Simulation summary

- TaSc3N4 (Cmmm): PBEsol Debye temperature from elastic constants 759.5 K
- chalcopyrite CdSiAs2 (I-42d): HISS lowest zone-centre optic mode frequency (negative when imaginary) 58.80 cm^-1
- PdK2F6 (P-3m1): r2SCAN mean atomic volume 14.5 Å³/atom [measured: volume = 14.68 Å³/atom (diffraction)]
- GaCdZr4 (I422): r²SCAN+SOC electronic density of states near the Fermi level (within about 0.2 eV) 1.019 states/eV per atom